{"formula": "In2SnSe(111) surface", "sg": "I-42d", "xc": "r2SCAN+rVV10", "surface energy per unit area [J m-2]": 0.58}
{"formula": "Ti4N", "sg": "Cmmm", "case": "(110) surface", "xc": "r²SCAN", "WF [eV]": 3.88}
{"formula": "cupromolybdite (Cu3Mo2O9)", "case": "(102)-oriented surface", "xc": "r²SCAN", "remark": "may be polar", "surface energy per unit area [J m-2]": 0.40}
{"formula": "Nb3Fe20B6", "sg": "Fm-3m", "xc": "r2SCAN+DMFT at 600 K with a fixed double counting", "magnetic-ion share of the DMFT DOS at the gap edge where that share is smaller (0 if gapless or if a wide band sets the gap) [%]": 0.00, "DMFT average long-lived local moment per Fe atom [Bohr magnetons]": 0.72}
{"formula": "TlV2Te4", "sg": "C2/m", "xc": "r2SCAN+rVV10", "formation energy [eV per atom]": -0.48}
{"formula": "Hf2CS MAX phase", "xc": "r²SCAN", "formation energy [eV per atom]": -1.49}
{"formula": "MgTi2O4", "sg": "I41/a", "xc": "G₀W₀@HSE06", "smallest same-spin direct gap from G0W0 on top of HSE06 [eV]": 2.39, "spin splitting of the conduction band edge (HSE06+G0W0) [eV]": 0.00, "QP energy gap E_g from HSE06-based G0W0 [eV]": 2.36, "exchange splitting of the valence band maximum from G0W0 on top of HSE06 [eV]": 0.00}
{"formula": "nickel(II) tellurite", "sg": "Pnma", "xc": "r2SCAN+U", "average volume per atom [Å^3/atom]": 11.7}
{"formula": "SrH2Cl4", "sg": "Fdd2", "xc": "r2SCAN+rVV10", "formation energy [eV per atom]": -1.56}
{"formula": "oP10-chromium tetraboride", "xc": "r²SCAN", "modulus of rigidity (G) [GPa]": 281, "modulus of elasticity [GPa]": 632}
{"formula": "zinc-blende indium monoarsenide", "xc": "r2SCAN+rVV10", "average volume per atom [Å^3/atom]": 28.1, "measured": "volume = 27.79 Å³/atom (diffraction)"}
{"formula": "Ta2MnFe3", "sg": "P63/mmc", "xc": "r2SCAN, at 300 K with vibrations", "equilibrium volume at 300 K (r2SCAN + phonons) [Å^3/atom]": 13.61}
{"formula": "CrVO4-type VPO4", "sg": "Cmcm", "xc": "r2SCAN+U", "formation energy [eV per atom]": -2.57}
{"formula": "TbTi4N6", "sg": "Cmcm", "xc": "r²SCAN", "calculated density [g/cm³]": 6.23, "energy relative to competing phases [meV/atom]": -34, "D(E_F) [per eV per atom]": 0.16}
{"formula": "FeB2", "sg": "Pnma", "case": "(110) surface, no spin", "xc": "r²SCAN", "surface energy per unit area [J m-2]": 2.97}
{"formula": "Fe5B3(102) surface", "sg": "I4/mcm", "xc": "r²SCAN", "WF [eV]": 4.71}